Calculated properties

According to HSE06, Sc₂AuGa₃ (No. 156) has a theoretical band-gap energy of 0.00 eV.
According to r²SCAN+rVV10, a neutral Nb vacancy defect (VNb) (5-fold site) in Nb₆Si₅ (No. 15) (44-atom host supercell) has a density of states within about 0.4 eV of the Fermi energy of 0.492 states/eV per atom.
At the optPBE-vdW level, the (010) surface of BaO6Br2 (C2/c) (8.1 Å film) shows a theoretical band-gap energy of 4.23 eV.
According to SevenNet-l3i5+D3(BJ) (machine-learned potential), a (100) slab of BaCdBiF (No. 129) (thickness t = 9.3 Å) has a surface formation energy of 0.51 J/m^2.
According to HSE06, S substituting for N in LaIr2B2N (I4/mmm) (1 in 5) has a density of states within about 0.4 eV of the Fermi energy of 0.110 states/eV per atom.
At the PBEsol level, a neutral Sb interstitial (Sbᵢ) in BaIn₄Sb₂ (No. 12) (pure-element reservoirs, 28-atom supercell) shows a ΔEf of 0.56 eV.
At the r2SCAN level, C-site B (BC) in HgCoC₄N₄Se₄ (No. 82) (with 25% boron) shows a M_tot per cell of 4 Bohr magnetons and a highest spin moment of any atom of 2.631 Bohr magnetons.
According to SCAN+rVV10, a two-dimensional structure of HfSe₂ (No. 166) (number of layers: 2) has a theoretical band-gap energy of 0.79 eV. In experiments on bulk HfSe2 (CdI2-type layered hexagonal, P-3m1), the band gap is 1.22 eV (single crystal, 300 K, optical absorption).
According to LDA, a (110) slab of Ti₃Mo₂Pt (No. 123) (thickness t = 8.9 Å) has a work function φ of 4.26 eV.
According to PBEsol, a (100) slab of UCuPO (No. 129) (thickness t = 7.4 Å) has an average nearest-neighbor distance of 2.223 angstrom, a film thickness measured between the outermost atomic centers of 5.882 angstrom and a minimum atomic pair distance r_min of 2.130 angstrom.
At the r2SCAN level, Sb substituting for Fe in B2 CoFe (Pm-3m) (1 in 16) shows a substitution energy E_sub of 1.22 eV.
At the HSE06 level, a (0001) slab of Sr₃IrN₃ (No. 176) (thickness t = 5.2 Å) shows a density of states within about 0.2 eV of the Fermi energy of 0.878 states/eV per atom.